DFT results

Within r2SCAN, vanadium incorporated on the Pt sublattice in FeSi-type PtAl (1 in 16) is found to have a density of electronic states g(E) within roughly 0.4 eV on either side of the Fermi level of 0.199 states/eV per atom, a spin polarisation near the Fermi level of 15.01 %, a net spin magnetic moment per cell of 3.222 μ_B and a largest on-site spin moment of 2.385 μ_B.
AgZnInSe3 (Cm) was studied in r2SCAN, where its volume equals 26 A^3/atom.
Within AM05, ordered Cs<sub>0.5</sub>K<sub>0.5</sub>OsF<sub>6</sub> (R-3m) (remark: doubtful) is found to have an effective mass of electrons of 6.62 mₑ.
Within HSEsol, a neutral Ti-on-Ir antisite defect in TiIrCuAl<sub>6</sub> (P4mm) (36-atom cell) is found to have a density of electronic states g(E) within roughly 0.4 eV on either side of the Fermi level of 0.357 states/eV per atom.
Within LAK, Sr incorporated on the La sublattice in LaTi<sub>2</sub>O<sub>6</sub> (I-42m) (1 in 4) (remark: doubtful: it includes the strain energy of another functional's geometry) is found to have a substitution energy E<sub>sub</sub> of 3.5 eV.
A (100) film of FeIr2Pt (about 8 Å thick, with Ru for the outermost Fe) was studied in LDA, where its electron work function equals 5.6 eV.
Within HSE06, a neutral Tl interstitial in Cs4TlCl5 (I4) (40-atom cell, from the pure elements) is found to have a defect formation energy of 1.6 eV.
CdSiAsP (I2<sub>1</sub>2<sub>1</sub>2<sub>1</sub>) was studied in PBEsol, where its heat of formation equals -0.2 eV atom⁻¹.
Within LDA, Se incorporated on the S sublattice (next to 2 La and 4 Y) in La<sub>3</sub>Y<sub>5</sub>S<sub>8</sub> (R-3m) (1 in 16) (remark: doubtful: it includes the strain energy of another functional's geometry) is found to have a substitution energy E<sub>sub</sub> of 0.7 eV.
Within PBEsol, a CsAuF<sub>6</sub>(11-20) slab (R-3m) (8.1 Å film) is found to have a CBM depth below vacuum of 6.4 eV.
Within BEEF-vdW, a Ni<sub>5</sub>As<sub>2</sub>(110) slab (Ibam) (10.3 Å film) is found to have a density of electronic states g(E) within roughly 0.2 eV on either side of the Fermi level of 0.705 states/eV per atom.
Within AM05, Hf incorporated on the Sc sublattice (12-fold site) in Sc<sub>5</sub>Pd<sub>2</sub>Au (I4/mcm) (1 in 20) (remark: doubtful: it includes the strain energy of another functional's geometry) is found to have a substitution energy E<sub>sub</sub> of 0.5 eV.
Within rVV10, the (100) surface of Cd2ZnSeTe2 (I-4m2) (6.6 Å film) is found to have an ionization energy of 5.3 eV.
Within PBEsol, a Pd<sub>2</sub>Cu<sub>2</sub>Sn(001) slab (C2/m) (13.6 Å film) is found to have an electron work function of 4.5 eV.
Measurements on LaAl (Cmcm) find a band gap of 0 eV (a metal, no gap). LaAl (Cmcm) was studied in HSE12s, where its calculated energy band gap equals 0.0 eV.
A neutral Sc vacancy (site 3 of 3) in Sc5SiS5 (C2/m) (44-atom cell, from the pure elements) was studied in vdW-DF3-opt1 (remark: doubtful: it includes the strain energy of another functional's geometry), where its defect formation energy equals 4.5 eV.